Calculated properties

Within DFT-r2SCAN, tetragonal NiPdH₂ [I4₁/amd] is found to have a total magnetic moment per atom of 0.00 μB/atom. triclinic Y₂Zr₃O₉ [P1] was studied in DFT-HSE06, where its volume equals 12.5 A^3/atom. LiSn [Pmma] was studied in DFT-r2SCAN, where its ΔE vs. competing phases equals 16 meV/atom and its electronic density of states at the Fermi level N(EF) equals 0.26 per eV per atom. Within DFT-r2SCAN, Li2CuAl3 [P63/mmc] is found to have a volume of 16.2 A^3/atom. Within r²SCAN+rVV10, AgCO2 [P21/c] is found to have a volume of 11.6 A^3/atom. Experimentally, it has a volume of 12.44 Å³/atom (300 K, diffraction). orthorhombic ZnGa₂P₃H₃Se [Cmc2₁] was studied in DFT-r2SCAN, where its computed energy band gap equals 1.86 eV. LuSeF [Pnma] was studied in DFT-r2SCAN, where its mass per unit volume equals 8.46 g/cm3, its ΔE vs. competing phases equals 49 meV/atom and its cohesive energy equals 5.65 eV per atom. hexagonal AlRhO₃ [P6₃/mmc] was studied in DFT-HSE06, where its computed energy band gap equals 3.85 eV.